Calculated properties

We ran rVV10 on monoclinic SSe₃Ti₂ (Pm) (+3% uniaxial deformation along [100], cell otherwise fixed) and found that its density of states within about 0.2 eV of the Fermi energy is 0.261 states/eV per atom, its strain energy is 2.103 meV atom⁻¹ and its uniaxial tensile stress (negative in compression) is 1.007 GPa.
When rhombohedral CaMgSe₂ (R3m) is calculated with MS2, the reciprocal of the direction-averaged inverse hole effective mass is 0.454 m0.
When monoclinic P₂Rh (P2₁/c) (lattice parameters set to AgP₂ values) is calculated with HSE, the calculated band-gap energy is 0.00 eV.
We ran optB88-vdW on rhombohedral PTeY₂ (R3̄m) and found that its ΔH_f is -1.67 eV/atom.
When tetragonal AgSn₂ (I4/mcm) is calculated with TASK, the density of states within about 0.2 eV of the Fermi energy is 0.356 states/eV per atom.
We ran SCAN+rVV10 on rhombohedral CoIr₃Sb₄Te₄ (R3) (biaxially strained by -2.4% in the (0001) plane) and found that its calculated minimum vertical band gap is 0.801 eV.
We ran PET-OMat-S (machine-learned potential) on TeSe2 (P41212) and found that its V/N is 32.3 Å3/atom.
When tetragonal Cd₂Cu (P4/mmm) is calculated with r2SCAN-L, the density of states within about 0.2 eV of the Fermi energy is 0.231 states/eV per atom.
We ran HSE on monoclinic PbSn₂Te₄Zn (P2/m) and found that its ΔH_f is -0.28 eV/atom.
We ran HSE on post-perovskite MgGeO3 (Cmcm) (-1% biaxial strain in the (100) plane) and found that its calculated minimum vertical band gap is 4.892 eV. Measurements on unstrained MgGeO3 (Pbca) find an optical gap of 5.68 eV (polycrystal, 295 K, diffuse reflectance).
We ran GGA-PBEsol on rhombohedral AlHf₂N (R3̄m) and found that its V/N is 15.5 Å3/atom.
When FeB-type TiSi (Pnma) (+0.5% biaxial strain in the (001) plane) is calculated with HSE, the calculated band-gap energy is 0.00 eV. When unstrained TiSi (Pnma) is measured, the band gap is 0 eV (metallic, no gap).
We ran HSE on orthorhombic AlMo (Pmma) (lattice parameters set to MoPt values) and found that its calculated band-gap energy is 0.00 eV.
We ran HISS on monoclinic AlBiO₂ (C2/m) and found that its calculated band-gap energy is 0.00 eV.
When tetragonal CuSi₂Zr (P4/nmm) (lattice parameters set to ZrCuGe₂ values) is calculated with MACE-MPA-0 (machine-learned potential) (remark: without LO-TO splitting), the maximum zone-center phonon frequency (no LO-TO splitting) is 274 1/cm.
When monoclinic H₂SSe₃Y₂ (Pm) is calculated with MACE-MPA-0+D3(BJ) (machine-learned potential), the V/N is 22.9 Å3/atom.